DFT results

Q: What does r2SCAN meta-GGA give for HoNb21O54 [P2] (remark: 4f moments left out)?
A: The net magnetization is 0.00 μB per atom.

Task: estimate the HSE06 hybrid DFT result for ordered Sn2.5Si0.5O6P [Iba2].
Answer: calculated band gap E_g 4.30 eV

Task: estimate the r²SCAN+rVV10 result for manganese(III) bromide [P-1].
Answer: calculated band gap E_g 0.79 eV

Task: estimate the DFT (PBEsol) result for MgCuAl2 [Cmcm].
Answer: temperature coefficient of the phonon-limited resistivity at room temperature 0.39 % per K

Task: estimate the Boltzmann equation in r²SCAN result for geikielite (MgTiO3) [R-3] (temperature: 300).
Answer: orientationally averaged κ_lat at room temperature from r2SCAN 12.0 W/m-K, 300 K lattice thermal conductivity (LTC) in the lowest-κ direction from r2SCAN Boltzmann transport calculations 11.42 W/m-K, κ_L anisotropy (max/min) at room temperature from the r²SCAN phonon BTE 1.07, average phonon broadening relative to mode frequency at room temperature from the BTE with the r2SCAN functional 1.8 % and r2SCAN BTE coherent share of κ_lat at room temperature 5 %
In experiments on it, the thermal conductivity is 7.53 W/(m K) (commercial dielectric ceramic grade).

Q: What does HSE06 hybrid DFT give for LaAcO2Te [Cmcm]?
A: The net magnetization is 0.00 μB per atom.

Task: estimate the r2SCAN meta-GGA result for Mg2In2Te5 [P-3m1].
Answer: calculated Kane energy E_P of the lowest direct interband transition 1.09 eV and calculated optical absorption edge minus bandgap 0.49 eV

Task: estimate the r²SCAN+rVV10 result for SnP2O4F5 [I4/m].
Answer: calculated band gap E_g 3.89 eV

Task: estimate the r2SCAN meta-GGA result for Na3Au [P63/mcm].
Answer: net magnetization 0.00 μB per atom

Q: What does HSE06 hybrid DFT give for Ba(SeH)2 [Pnma]?
A: The calculated minimum direct band gap is 3.90 eV.

Task: estimate the DFT (PBEsol) result for KLaGe4 [P-3m1].
Answer: ρ_el-ph (T = 300 K, lowest-resistivity direction) 43.95 uOhm cm, maximum-to-minimum directional resistivity ratio 4.35, phonon-limited electrical resistivity at 77 K from the Ziman formula 9.98 uOhm cm, temperature coefficient of the phonon-limited resistivity at room temperature 0.36 % per K, Drude scattering time τ at room temperature 35.2 fs and ħω_p (PBEsol) 1.53 eV

Task: estimate the r2SCAN meta-GGA result for NbSb [P63/mmc].
Answer: net magnetization 0.00 μB per atom

Q: What does r²SCAN+U give for Li4MoO5 [P-1]?
A: The formation energy is -2.25 eV/atom.

Task: estimate the r2SCAN meta-GGA result for potassium tetraoxorhenate(VII) [F-43m].
Answer: formation energy -1.96 eV/atom
As measured, KReO4 (I41/a) has a formation enthalpy of -1097 kJ/mol (evaluated thermochemical data).

Q: What does r2SCAN meta-GGA give for Ca2CdAs2 [Cmc21]?
A: The formation energy is -1.12 eV/atom.

Task: estimate the DD-r²SCANH with spin-orbit coupling result for Zn2Al3Sb3Se2 [Imm2].
Answer: DD-r2SCANH minimum direct gap minus fundamental gap 0.00 eV

Q: What does HSE06 hybrid DFT give for In2GaS3 [Cm]?
A: The net magnetization is 0.00 μB per atom.

Q: What does r2SCAN meta-GGA give for Ruddlesden-Popper Ba2ZrS4?
A: The mass density is 4.18 g/cm3, the ΔE vs. competing phases is -3 meV/atom and the cohesive energy is 5.31 eV/atom.

Q: What does r²SCAN+rVV10 give for Cu2ZnCl4 [I-42m]?
A: The formation energy is -0.94 eV/atom.

Q: What does r2SCAN meta-GGA give for indium(II) sulfide [Pbca]?
A: The formation energy is -0.70 eV/atom.
In experiments on InS (Pnnm), the formation enthalpy is -138.1 kJ/mol (298.15 K).

Q: What does Boltzmann equation in r²SCAN give for K3IrCl6 [R-3] (temperature: 300)?
A: The κ_l,avg (300 K, phonon BTE, r2SCAN) is 0.52 W/m-K.

Q: What does r²SCAN+rVV10 give for Ba2SrCl6 [I4/mmm]?
A: The formation energy is -2.98 eV/atom.

Q: What does r²SCAN+rVV10 give for NaLaGeSe4 [I222]?
A: The net magnetization is 0.00 μB per atom.

Task: estimate the the Bethe-Salpeter equation (on r²SCAN's bands) result for K2Ge(OH)6 [R-3].
Answer: total oscillator strength of the first bright excitonic transition 1.68 per nm³, energy of the lowest singlet exciton relative to the lowest triplet 263.1 meV, first bright exciton's oscillator strength in its most strongly absorbed polarisation 5.0 per nm³, S_1 exciton binding energy (BSE) 0.960 eV, energy offset ΔE of the lowest optically bright exciton from the lowest singlet state 131 meV and energy difference ΔE between the first non-dark singlet state and the lowest singlet state 131 meV